First-principles data

We ran r²SCANh on cesium tin(IV) iodide (Fm-3m) and found that its computed E_gap is 0.76 eV. When a sheet of InAl2P3 (P3m1) (1 layer) is calculated with DFT (PBEsol) (remark: doubtful), the DOS within ~0.2 eV of E_F is 0.355 states/eV per atom. In the lab, AlN (F-43m) shows a smallest direct gap of 5.93 eV (film, spectroscopic ellipsometry). When the (0001) face of layered hexagonal aluminum nitride (slab thickness = 8.4 Å) is calculated with DFT-LDA, the computed lowest direct band-gap energy E_dir is 3.666 eV. When the (110) face of tin monosulfide (Pnma) (slab thickness = 5.6 Å) is calculated with DFT (PBEsol), the surface energy is 0.48 J/m2. We ran HSE06 hybrid DFT on the (11-20) face of Al2NP (P3m1) (slab thickness = 8.7 Å) and found that its computed E_gap is 1.97 eV. When LaCrGe3 (P63/mmc) is measured, a = 6.198, c = 5.765 Å (polycrystal, 295 K, powder X-ray diffraction). We ran DFT (PBEsol) on LaCrGe3 (P6_3/mmc) and found that its length of lattice vector a is 6.126 Å and its unit-cell parameter c is 5.651 Å. We ran r²SCAN+D3(BJ) on N_O (site 1 of 3) in MgSc2GeO6 (P2_1/c) (1 out of 24) and found that its computed max. energy gap near E_F is 2.712 eV and its computed E_LUMO − E_HOMO is 1.834 eV. When the (110) surface of RuIrZnSn (P4mm) (6.6 Å film) is calculated with DFT (PBEsol), the DOS within ~0.2 eV of E_F is 0.985 states/eV per atom. When the (10-10) face of NiFe (R-3m) (slab thickness = 5.7 Å) is calculated with DFT (PBEsol), the mean nearest-neighbour (NN) spacing is 2.413 Å, the z_max − z_min of the slab's atomic positions is 4.830 Å and the min. internuclear distance is 2.392 Å. We ran HSE06@PBE on RbLaAu4O8 (I-4) and found that its computed max. energy gap near E_F is 3.150 eV and its computed E_LUMO − E_HOMO is 3.150 eV. We ran r²SCAN+D3(BJ) on GdYSb2 (R-3m) (remark: doubtful: it includes the strain energy of another functional's geometry) and found that its heat of formation is -1.39 eV atom⁻¹. When Nb substituting for W in WMoO6 (P4mm) (1 in 4) is calculated with DFT (PBE), the substitutional energy is -0.09 eV. We ran DFT-LDA on Ga_In (next to 1 As and 3 P) in In6P5As (C222) (1 out of 12) (remark: doubtful: it includes the strain energy of another functional's geometry) and found that its substitutional energy is -0.23 eV. We ran revTPSS on Mn4Ru2SiGe (P-4m2) (remark: doubtful) and found that its DOS within ~0.4 eV of E_F is 0.455 states/eV per atom and its highest spin moment of any atom is 2.743 Bohr magnetons. We ran rev-vdW-DF2 on a sheet of Ga2SeS (C2/m) (2 layers) and found that its VBM depth below vacuum is 5.84 eV. When MgCuIn4S8 (F-43m) is calculated with DFT (PBEsol) (remark: doubtful), the DOS within ~0.4 eV of E_F is 0.315 states/eV per atom. When PbZnO2 (P4mm) is calculated with r²SCAN+rVV10 (remark: doubtful), the orientationally averaged effective hole mass (harmonic average) is 0.839 mₑ. When the (001) surface of WGeSi (Cmcm) (4.6 Å film) is calculated with DFT (PBE), the mean nearest-neighbour (NN) spacing is 2.555 Å, the z_max − z_min of the slab's atomic positions is 3.580 Å and the min. internuclear distance is 2.490 Å. When a sheet of SnSb2Te4 (R-3m) (1 layer) is calculated with rVV10, the heat of formation is -0.11 eV atom⁻¹. We ran HSE06 hybrid DFT on the (11-20) face of CdSiNSb (P3m1) (slab thickness = 7.8 Å) and found that its VBM depth below vacuum is 5.24 eV. In experiments on K2AlF5 (P4/mmm), the volume is 16.45 Å³/atom (diffraction). We ran DFT (PBE) on potassium pentafluoroaluminate (P4/mmm) and found that its atomic volume is 16.8 A^3/atom. We ran DFT (PBEsol) on RuNiGeSi (P2_1) and found that its heat of formation is -0.50 eV atom⁻¹. When the (11-20) surface of MnFeNi (P3m1) (6.1 Å film) is calculated with vdW-DF-C09 (remark: doubtful), the workfunction is 4.27 eV. We ran DFT-LDA on the (11-20) surface of IrCu (P-6m2) (5.3 Å film) (remark: doubtful: it includes the strain energy of another functional's geometry) and found that its surface energy is 2.93 J/m2.